Ba2 O4 Sn1 (Pnma)
functional: r²SCAN
ΔH_f: -2.46 eV atom⁻¹

Mo2 Nb1 Re1 S8 (P-6m2), biaxially strained by +1.6% in the (0001) plane
functional: PBE+D3(BJ)
lattice parameter along the a axis: 3.254 Å
c lattice constant: 23.63 Å
D_calc: 5.575 g/cm3
average distance from each atom to its closest neighbor: 2.422 Å
shortest S–X distance (X in the first shell): 2.389 Å
longest center-to-vertex distance in the S coordination polyhedron: 2.455 Å

Ag1 Au1 Cu2 La4 Se8 (P2), +3% [010] uniaxial strain
functional: PBEsol
lattice parameter along the a axis: 7.551 Å
b: 6.628 Å
c lattice constant: 7.553 Å
D_calc: 7.114 g/cm3
average distance from each atom to its closest neighbor: 2.601 Å
shortest Cu–X distance (X in the first shell): 2.394 Å

Ge4 Ni3 Pd1 (Pm)
functional: SevenNet-0 (machine-learned potential)
shear modulus (VRH average): 27.68 GPa
E_Hill: 77.64 GPa
ν_H: 0.403
speed of sound (longitudinal, polycrystalline): 4.534 km/s
transverse acoustic velocity v_T in polycrystalline form: 1.829 km/s
Debye temperature from elastic wave velocities: 253.6 K

cubic BaZrO3 (Pm-3m)
functional: SevenNet-0 (machine-learned potential)
mean atomic volume: 15.4 Å^3/atom
measured: volume = 14.73 Å³/atom (diffraction)

Ge3Si3N8 (R3), -1.5% biaxial strain in the (0001) plane
functional: GLLB-SC
theoretical direct band gap: 5.158 eV

tetragonal BaTiO3, biaxially strained by -0.5% in the (100) plane
functional: MACE-MPA-0 (machine-learned potential)
E_strained − E_unstrained: 0.377 meV per atom
avg. in-plane stress (+ = tension): -0.919 GPa

C3 Ge3 Nb1 Si5 (P3m1)
functional: PET-OMat-S (machine-learned potential)
minimum optical phonon frequency ω_min at the Γ point (imaginary modes negative): -86.50 cm^-1

Cl1 N1 Pt2 (P-4m2), biaxially strained by +1.6% in the (001) plane
functional: PBEsol
strain perpendicular to the (001) plane: -1.671 %

3C-SiC
functional: PW91
remark: doubtful: it includes the strain energy of another functional's geometry
energy per atom referenced to the Cm structure: -628.5 meV per atom

Be2GaN2Cl (P-6m2)
functional: MS2
electron effective mass: 0.69 m0

Bi2MnFeO6 (R3)
functional: PBE
DOS near E_F (about ±0.2 eV): 0.447 states/eV per atom
max. atomic spin moment m_s: 3.499 μB